* rhombohedral Hf2ZrSiC4 (R3m), cell parameters taken from ZrNb2SiC4: optPBE-vdW D(E) averaged from about 0.2 eV below to about 0.2 eV above EF 0.164 states/eV per atom
* hexagonal AlNi3U2 (P6_3/mmc): r2SCAN theoretical E_gap 0.00 eV
* cubic CaSiO3 perovskite (Pm-3m), at a pressure of 6 GPa: r2SCAN volume per atom 8.9 Å³/atom; vs measured: CaSiO3 (P-1) at ambient pressure: volume 13.23 Å³/atom (diffraction)
* rhombohedral Al2Ga2N3P (R3m), +1% biaxial (0001) strain at constant perpendicular cell length: r2SCAN D(E) averaged from about 0.2 eV below to about 0.2 eV above EF 0.065 states/eV per atom, elastic strain energy 2.587 meV/atom, mean in-plane stress (negative in compression) 3.311 GPa
* hexagonal NiMn4C2As (P-6m2): PBEsol isotropic aggregate VS 3.308 km/s, elastic Debye temperature θD 503.4 K
* rhombohedral Al2Zr5C3 (R-3m): MACE-MPA-0 (machine-learned potential) bulk modulus B0 155 GPa
* hexagonal BiCu2Ba2As (P-6m2), 50% unlike-species pairs, P-6m2 ordering: r2SCAN volume per atom 28.0 Å³/atom
* hexagonal Ru3YB2 (P6/mmm), cell parameters taken from URu3B2: PBEsol D(E) averaged from about 0.2 eV below to about 0.2 eV above EF 0.604 states/eV per atom
* tetragonal Co5Pt2Fe7 (P4/mmm), at a pressure of 3 GPa: SevenNet-0 (machine-learned potential) volume per atom 11.6 Å³/atom
* 4Hc-TaSe2, (0001) plane strained biaxially by -0.5%: HLE17 theoretical E_gap 0.00 eV; vs measured: unstrained TaSe2 (2H, P63/mmc): band gap 0 eV (a metal, no gap)
* Hg5S4Te (I-4): r2SCAN enthalpy of formation -0.18 eV atom⁻¹
* In4AlP4Sb (Imm2): WC theoretical E_gap 0.27 eV
* orthorhombic TaNaO3 (Cmmm): HSE06 conduction-band effective mass 0.50 m0
* rhombohedral HgNiLa2O6 (R-3): HSE06 theoretical smallest valence-to-conduction band gap at the same k-point 2.171 eV
* tetragonal CdRh6Ir (P4/mmm): r2SCAN enthalpy of formation 0.00 eV atom⁻¹
* Ti5C4 (I4/m): MACE-MPA-0 (machine-learned potential) elastic stiffness c44 143.5 GPa, isotropic Poisson ratio (VRH) 0.222, speed of sound (longitudinal, polycrystalline) 9.678 km/s, isotropic aggregate VS 5.788 km/s, elastic Debye temperature θD 849.9 K
* rhombohedral PbVO2 (R-3m), magnetic configuration: parallel: HSE06 D(E) averaged from about 0.4 eV below to about 0.4 eV above EF 0.320 states/eV per atom, spin polarisation in the vicinity of the Fermi level 77.10 %, maximum local spin moment 1.524 μ_B
* AgCo4Ni3 (P3m1), -1.5% biaxial strain in the (0001) plane: BEEF-vdW volume per atom 11.7 Å³/atom
* tetragonal NiRuZr4 (P4/mmm): r2SCAN volume per atom 18.8 Å³/atom
* tetragonal ZnRb2Cl2Br2 (I4/mmm): PBEsol bulk modulus B0 20 GPa
* rhombohedral Ni2Co3Pd2 (R3m): r2SCAN magnetic moment 1.13 μ_B/atom
* ZrZnPbAl (Pmmm), -0.8% biaxial strain in the (001) plane: optB86b-vdW (remark: doubtful) average electron speed at the Fermi level 5.756 10⁵ m/s
* trigonal SrNa2Se2 (P-3m1), (11-20) plane strained biaxially by -2%: HSE06+BSE real part of the complex refractive index at 589 nm with excitonic effects 2.467
* ZnGeO3 (Amm2): SOGGA elastic Debye temperature θD 402.8 K
* beta-MoGe2, +1.6% axial strain along [110] at fixed cross-section: r2SCAN D(E) averaged from about 0.2 eV below to about 0.2 eV above EF 0.152 states/eV per atom, average electron speed at the Fermi level 4.111 10⁵ m/s, elastic strain energy 4.248 meV/atom, uniaxial stress (tension positive) 5.846 GPa
* trigonal WHfSi2C4 (P3m1), 30% unlike-species pairs, P3m1 ordering: WC (remark: doubtful: it includes the strain energy of another functional's geometry) enthalpy of formation 0.14 eV atom⁻¹
* Ba3Au2Zn2P4 (P-3m1): optB88-vdW (remark: doubtful: it includes the strain energy of another functional's geometry) enthalpy of formation -0.86 eV atom⁻¹
* monoclinic Cd4CuAg (C2/m): r2SCAN+SOC D(E) averaged from about 0.2 eV below to about 0.2 eV above EF 0.206 states/eV per atom
* monoclinic C2H2N6O4 (P2_1/c), at a pressure of 6 GPa: r2SCAN+D3(BJ) volume per atom 8.9 Å³/atom; vs measured: C2H2N6O4 (P21/c) at ambient pressure: volume 11.47 Å³/atom (293 K, diffraction)
* trigonal Zn4Hg3CdSe8 (P3m1), (10-10) plane strained biaxially by +0.8%: PBEsol volume per atom 25.6 Å³/atom
* hexagonal BiAgSr (P-6m2): PBEsol D(E) averaged from about 0.2 eV below to about 0.2 eV above EF 0.267 states/eV per atom, average electron speed at the Fermi level 3.943 10⁵ m/s, G_Hill 20.60 GPa, E_VRH 53.09 GPa, elastic stiffness c11 98.15 GPa, elastic stiffness c12 49.49 GPa
* cubic AlFeMn2 (Fm-3m): WC (remark: not the ground state) magnetic moment 1.73 μ_B/atom